First-principles data

formula, space group, system, method, result, experiment
Ga4SnSe7, Pc, -, B3LYP, calculated band gap 2.62 eV, "band gap 2.55 eV (monoclinic, single crystal)"
orthorhombic SiSe2, Ibam, -, LDA, lattice constant a 6.079 Å; lattice constant b 8.821 Å; lattice constant c 5.807 Å, "a = 5.76, b = 6.03, c = 9.76 Å (diffraction, on the paper's own axes)"
Gd(NO₃)(OH)₂, P2₁, -, PBEsol, spin moment of Gd 6.83 μB, -
CaBi₂, Cmcm, -, PBE+D3, longitudinal speed of sound 2.94 km/s; transverse speed of sound 1.61 km/s; Debye temperature 171 K, "Debye temperature 157 K (orthorhombic ZrSi2 type, single crystal, calorimetric, low-temperature specific heat in 500 Oe)"
B1 potassium fluoride, -, -, r2SCAN, formation energy -2.92 eV/atom, formation enthalpy -563 kJ/mol (standard enthalpy)
half-Heusler titanium cobalt antimonide, -, -, PBE0, volume 16.4 Å³/atom, -
Mg3Cd, P63/mmc, -, optB86b-vdW, lattice constant a 6.259 Å; lattice constant c 5.063 Å, "a = 6.26, c = 5.07 Å (D0_19, phase below 160 °C)"
B33 ZrNi, -, -, AM05, volume 16.1 Å³/atom, volume 16.65 Å³/atom (diffraction)
marcasite iron ditelluride, -, r²SCAN-relaxed geometry, LC-ωPBE, calculated least direct gap 5.73 eV, -
Na₂MnGe₂Se₆, I4/mcm, -, optB88-vdW, formation energy -0.58 eV/atom, -
CuMnO2, C2/m, on the r2SCAN+U structure, B3LYP, calculated band gap 2.39 eV, -
stannite Cu2CdSnSe4, I-42m, -, B3LYP, volume 26.2 Å³/atom, volume 24.26 Å³/atom (diffraction)
pyrochlore neodymium zirconate, -, -, vdW-DF-cx, longitudinal speed of sound 6.78 km/s; transverse speed of sound 3.77 km/s; Debye temperature 521 K, "Debye temperature 514 K (pyrochlore, powder, calorimetric, heat capacity)"
Ba8Sn4S15, Pca21, -, HSE06, volume 29.5 Å³/atom, -
rutile manganese difluoride, P4₂/mnm, -, r2SCAN+D4, volume 12.9 Å³/atom, volume 13.11 Å³/atom (diffraction)
Tb₃Fe₅O₁₂ (terbium iron garnet), Ia3̄d, -, vdW-DF3-opt2, volume 11.7 Å³/atom, volume 12.02 Å³/atom (diffraction)